Within PBE, BAlP2 (P3m1) is found to have an atomic volume of 16.1 Å³ per atom. Within PBEsol, YSc4GaN6 (Cm, #8) (+1% biaxial strain in the (100) plane) is found to have an atomic volume of 11.7 Å³ per atom. TaSbS5 (I4mm) was studied in MACE-MPA-0 (machine-learned potential), where its atomic volume equals 35.5 Å³ per atom. Within PBE, BaCoPtGa2 (P21/c) is found to have an atomic volume of 21.8 Å³ per atom. AgInBr2 (P-3m1, #164) (+3% biaxial strain in the (0001) plane) was studied in PBE, where its atomic volume equals 31.1 Å³ per atom. Within SevenNet-0 (machine-learned potential), RhAgCuIn (Pmmm, #47) is found to have an atomic volume of 16.2 Å³ per atom. Cd8S3Se5 (C2/m) was studied in r²SCAN, where its atomic volume equals 22.1 Å³ per atom. Ge2SiC (R3m) (at 8 GPa) was studied in PBEsol, where its atomic volume equals 14.2 Å³ per atom. KH2PO3Te (Cm, #8) (+1.2% uniaxial strain along [010]) was studied in SCAN, where its atomic volume equals 16.4 Å³ per atom. Within PBEsol, MnTe (P63/mmc) (+3% biaxial strain in the (11-20) plane) is found to have an atomic volume of 22.0 Å³ per atom. Experiment gives unstrained MnTe (Fm-3m) a volume of 26.73 Å³/atom (diffraction). LiNbO3 (R-3c, #167) (at 16 GPa) was studied in PBEsol, where its atomic volume equals 9.7 Å³ per atom. When LiNbO3 (R-3c) at ambient pressure is measured, the volume is 10.29 Å³/atom (diffraction). In3Ga2N4As (Imm2, #44) was studied in GFN1-xTB (tight binding), where its atomic volume equals 16.9 Å³ per atom. Cd2MgS3 (P3m1, #156) was studied in PET-MAD-S 1.6 (machine-learned potential), where its atomic volume equals 24.4 Å³ per atom. Within PET-MAD-S 1.6 (machine-learned potential), cubic CaF2 (+0.5% biaxial strain in the (111) plane) is found to have an atomic volume of 13.5 Å³ per atom. In the lab, unstrained CaF2 (Fm-3m) shows a volume of 13.59 Å³/atom (diffraction). Within LDA, Al3PSb2 (Imm2, #44) is found to have an atomic volume of 25.3 Å³ per atom. Within PBEsol, In2AlAs2Sb (Imm2, #44) is found to have an atomic volume of 28.4 Å³ per atom.